GeSi3 (R3m, no. 160) (under 0.5 GPa pressure) was studied in GFN1-xTB (tight binding), where its volume equals 22.4 Å³/atom.
Within GGA-PBE, CoWP (Pnma) (+5.4% shear strain between [001] and [100]) (remark: doubtful: the average over energy may be far from the value at the Fermi level itself, and can even change the other way) is found to have a density of states within about 0.4 eV of the Fermi level of 0.615 states/eV per atom.
LaPb2NbO6 (Amm2, no. 38) (under biaxial strain of +1.5% in the (001) plane) was studied in MACE-MPA-0+D3(BJ) (machine-learned potential), where its energy relative to the unstrained cell equals 3.000 meV/atom and its mean in-plane stress, positive in tension equals 1.760 GPa.
Experimentally, unstrained Cu2CoSnSe4 (I-42m) has a volume of 22.72 Å³/atom (diffraction). stannite Cu2CoSnSe4 (under biaxial strain of -1.2% in the (110) plane) was studied in GGA-PBEsol, where its volume equals 21.6 Å³/atom.
Within PET-OMat-S (machine-learned potential), GeBi2S2Te2 (Imm2, no. 44) (remark: without LO-TO splitting) is found to have a highest zone-center phonon of 321 cm-1.
Within GGA-PBE, Ag4In7Sn (P-43m, no. 215) is found to have a volume of 24.9 Å³/atom.
In3AlN4 (Pm, no. 6) was studied in GGA-PBEsol, where its longitudinal speed of sound in a polycrystal equals 6.110 km/s, its transverse speed of sound in a polycrystal equals 3.203 km/s and its elastic Debye temperature equals 441.7 K.
Within HSE03, Cu4TiS4 (I-42m, no. 121) (under 20 GPa pressure) is found to have a computed smallest direct gap of 2.551 eV.
Within GGA-PBE, VCoSi (Pnma, no. 62) (under biaxial strain of -0.5% in the (001) plane) is found to have a density of states within about 0.4 eV of the Fermi level of 0.784 states/eV per atom, an energy relative to the unstrained cell of 0.749 meV/atom and a mean in-plane stress, positive in tension of -1.907 GPa.
CdSnSi2O7 (C2, no. 5) was studied in PBE0, where its computed band gap equals 5.04 eV.
In4GaAlAs6 (P3m1, no. 156) was studied in PET-OMAD-S (machine-learned potential) (remark: without LO-TO splitting), where its highest zone-center phonon equals 349 cm-1.
Within PET-OMat-S (machine-learned potential), Li2SbNbO6 (R-3, no. 148) is found to have a volume of 10.9 Å³/atom.
Pt2ZnCoO4 (P2/m, no. 10) (under biaxial strain of -2% in the (100) plane) was studied in GGA-PBE, where its volume equals 11.0 Å³/atom.
Within DFT-LDA, CdAlS2Cl (P2/m, no. 10) (lattice fixed to that of CdScS2Cl) is found to have a mean distance to the nearest neighbour of 2.444 Å and a mean distance from the Al site to its 4 nearest neighbours of 2.352 Å.
Within WC, PbHgSeTe (P3m1, no. 156) is found to have a formation energy of -0.18 eV/atom.
Within WC, BaCuSF (P4/nmm) is found to have a hole mass (harmonic mean over directions) of 0.899 m_e.
Within rSCAN, cubic HgTe (F-43m, no. 216) is found to have an energy relative to the P3121 structure of -156.2 meV/atom.
CeLaFe4 (F-43m, no. 216) was studied in PET-OMat-S (machine-learned potential), where its formation energy equals 0.03 eV/atom.
Within PET-OMAD-S (machine-learned potential), Sn3GeSi8 (Cm, no. 8) (ε_[010] = +2%, uniaxial) is found to have a volume of 23.6 Å³/atom.
Within GGA-PBE, GaAlO3 (R32, no. 155) (remark: doubtful: it includes the strain energy of another functional's geometry) is found to have a formation energy of -2.38 eV/atom.
PbSnO2 (P4/nmm) (+1.6% biaxial strain in the (001) plane, other dimensions held) was studied in PBE+D3(BJ) (remark: without LO-TO splitting), where its highest zone-center phonon equals 466 cm-1.
FeCo2Se4 (C2/m, no. 12) was studied in GGA-PBE, where its volume equals 16.6 Å³/atom.
Within GGA-PBE, Tl2ZnSnS4 (C2/m, no. 12) is found to have a volume of 24.2 Å³/atom.
In3GaTe4 (Cmmm, no. 65) was studied in r²SCAN, where its lowest optical phonon at the zone centre (negative if imaginary) equals 37.94 cm⁻¹.